Computed values

According to DD-RSH-CAM, TeO3 [R-3c] has a theoretical bandgap of 3.92 eV. In experiments on TeO3 (R-3c), the band gap is 3.25 eV (VF3-type rhombohedral (phase I, beta-TeO3), powder). According to hybrid DFT (HSE06), Rh₂Ni₃ [Immm] (-1.5% equibiaxial strain in (100)) has a theoretical bandgap of 0.00 eV.